Cd₄SSeTe₂ (P3m1, No. 156) was studied in M08-HX, where its calculated smallest direct gap equals 3.175 eV. Within rev-vdW-DF2, Au₄AgBa₂Sb₃ (P4̄m2, No. 115) is found to have a density of states N(E) averaged over approximately E_F ± 0.2 eV of 0.287 states/eV per atom. When unstrained LiGaS2 (Pna21) is measured, the band gap is 3.93 eV (300 K, optical absorption). lithium gallium sulfide (P4̄m2, No. 115) (in the LiInS₂ lattice) was studied in B3LYP, where its calculated smallest direct gap equals 2.926 eV. Within DFT (PBEsol), SnNi₂Zr₂ (Cmmm, No. 65) is found to have a density of states N(E) averaged over approximately E_F ± 0.2 eV of 0.630 states/eV per atom.